DFT results

Crystal & Space group & Case & Theory & Result & observed \\
\hline
MgBi & P$\bar{6}$m2 & +2% biaxial strain in the (0001) plane, other dimensions held & GGA-PBEsol & lowest optical phonon at the zone centre (negative if imaginary) 105.7 cm⁻¹ & - \\
TiNiSi & F-43m & - & MACE-MPA-0 (machine-learned potential) & bulk modulus 142 GPa & - \\
NiCdZnO$_3$ & Imm2 & - & MACE-MPA-0 (machine-learned potential) & shear modulus (Hill average) 21.82 GPa; Young's modulus (Hill average) 61.22 GPa; Poisson's ratio (Hill average) 0.403; longitudinal speed of sound in a polycrystal 4.832 km/s; transverse speed of sound in a polycrystal 1.951 km/s; elastic Debye temperature 274.7 K & - \\
half-Heusler MnPtSb & - & - & GGA-PBEsol & volume 19.3 Å³ per atom & volume 19.86 Å³/atom (diffraction) \\
Ta$_2$WTiO$_8$ & Pm & - & TPSS & density of states within about 0.4 eV of the Fermi level 0.472 states/eV per atom & - \\
ordered Sn$_{0.5}$Ge$_{1.5}$SiN$_4$ & Pm & - & PET-MAD-S 1.6 (machine-learned potential) & bulk modulus 187 GPa & - \\
TiMo3Co8 & P-4m2 & - & MACE-MPA-0 (machine-learned potential) & lowest optical phonon at the zone centre (negative if imaginary) 24.10 cm⁻¹ & - \\
Ba$_2$LaSbO$_6$ & C2/m & at 12 GPa & HSE06@PBE & calculated band gap 6.39 eV & - \\